Computed values

Formula  Space group  System  Theory  Remark  Result  experimental value
CuAu-I-type MnPt  -  -  MS2  -  cell parameter a 2.789 Å; lattice constant c 3.670 Å  a = 2.83 Å (β', CuAu I type (L1_0), primitive tetragonal cell)
monoclinic CuF2  -  -  optB88-vdW  -  calculated minimum vertical gap between the valence and conduction bands 0.81 eV  -
seligmannite (PbCuAsS3)  -  -  HSE06, corrected for spin-orbit coupling  -  calculated band gap Eg 1.32 eV  band gap = 1.33 eV (295 K)
alunite (KAl3(SO4)2(OH)6)  -  -  BEEF-vdW  -  atomic volume 10.0 Å³/atom  volume = 9.32 Å³/atom (diffraction)
cubic Laves phase ZrFe2  -  -  revPBE  -  elastic modulus C33 216 GPa; elastic modulus C44 83.8 GPa; elastic modulus C66 83.8 GPa  -
rock-salt EuSe  Fm-3m  -  B3LYP  -  local spin moment on Eu 6.92 μ_B  ordered moment = 6.96 μB (NaCl type, for Eu, extrapolated to 0 K)
zinc-blende BeS  F-43m  -  MACE-MPA-0 (a learned potential that was trained on PBE), at its own relaxed structure and not DFT's  -  heat of formation -1.07 eV per atom  formation enthalpy = -56.1 kcal/mol (sphalerite, powder)
alpha-MnS  Fm-3m  on the r2SCAN structure  HISS  -  calculated band gap Eg 3.61 eV  -
CaMg2Bi2  P-3m1  -  r²SCAN+D4  -  cell parameter a 4.737 Å; lattice constant c 7.657 Å  a = 4.73, c = 7.68 Å (Al2CaSi2 type, X-ray diffraction)
wittichenite (BiCu3S3)  -  -  r²SCAN+D3  -  cell parameter a 6.595 Å; length of lattice vector b 7.462 Å; lattice constant c 10.497 Å  a = 6.706 Å (300 K, powder XRD, on the paper's own axes)
TmPt2  Fd-3m  -  PBE0  4f moments left out  net magnetic moment μ 0.06 Bohr magnetons per atom  -
Gd(NO3)(OH)2  P21  on the r2SCAN+rVV10 structure  LC-ωPBE  -  calculated minimum vertical gap between the valence and conduction bands 11.40 eV  -
MnGa4  Im-3m  -  BLYP  in its own antiferromagnetic order  net magnetic moment μ 0.00 Bohr magnetons per atom  -
C15 ZrV2  Fd-3m  -  GGA-PBEsol  -  atomic volume 15.9 Å³/atom  volume = 17.09 Å³/atom (diffraction)
XA-type Fe2CoSi  -  -  RPBE  -  cell parameter a 5.647 Å  a = 5.64 Å (polycrystal, 295 K, powder X-ray diffraction)
ThOSe  P4/nmm  -  r²SCAN+rVV10  -  atomic volume 19.0 Å³/atom  volume = 19.10 Å³/atom (diffraction)